KAuS (Cmcm): theory against experiment

Volume: calculated: HSEsol 27.15 Å³/atom; rev-vdW-DF2 27.1 Å³/atom; r2SCAN+rVV10 26.29 Å³/atom; HSE06+D3 25.32 Å³/atom; PET-OMAD-S (machine-learned potential) 26.94 Å³/atom; DFT (r2SCAN) 27.58 Å³/atom; vdW-DF3-opt2 26.47 Å³/atom; DFT (PBEsol) 26.9 Å³/atom; DFT (PBE) 29.82 Å³/atom; DFT (LDA) 24.72 Å³/atom; r2SCAN+D4 26.82 Å³/atom; WC 26.42 Å³/atom; hybrid DFT (HSE06) 29.04 Å³/atom; PBEsol+D3(BJ) 24.28 Å³/atom | experiment: 26.89 Å³/atom (diffraction)